Calculated properties

- Ni2VHfGe2 in Pmm2, (1,1) superlattice: WC total magnetic moment per atom 0.03 μB per atom
- rutile cobalt(II) fluoride: vdW-DF-cx maximum site-projected spin moment 2.667 μB [experimental value: ordered moment 2.57 μB (rutile, powder, for Co, neutron diffraction)]